DFT results

PBE+D3(BJ) predicts that a sheet of monoclinic CrNbS₄ (No. 8) (1 monolayer) has a theoretical band gap of 0.00 eV.
PW91 predicts that a monoclinic In₂Ga₂PAs₃(0 1 0) slab (No. 8) (film 4.1 angstroms in thickness) has a theoretical band gap of 1.74 eV.
HSE06@PBE predicts that an orthorhombic In₂AlPAs₂(0 1 0) slab (No. 44) (film 6.2 angstroms in thickness) has a theoretical band gap of 1.18 eV.
DFT (r2SCAN) gives a trigonal Ge₆SiC(112̄0) slab (No. 156) (film 5.7 angstroms in thickness) a theoretical band gap of 0.00 eV.
HSE06@PBE gives a sheet of BN (Fmm2) (1 layer) a theoretical band gap of 5.64 eV. When BN (hexagonal, P63/mmc) is measured, the band gap is 5.9 eV (monolayer, 298 K, approximate value).
HSE03 gives a B1 MgO(0 0 1) slab (film 12.6 angstroms in thickness) a theoretical band gap of 4.74 eV. Measurements on bulk MgO (Fm-3m) find a band gap of 7.8 eV.
rev-vdW-DF2 predicts that the (010) surface of Y3Ru (Pnma) (13.6 Å film) has a theoretical band gap of 0.00 eV.
HSE06@PBE predicts that monoclinic GeSi₂O₆ (No. 5) has a theoretical band gap of 6.69 eV.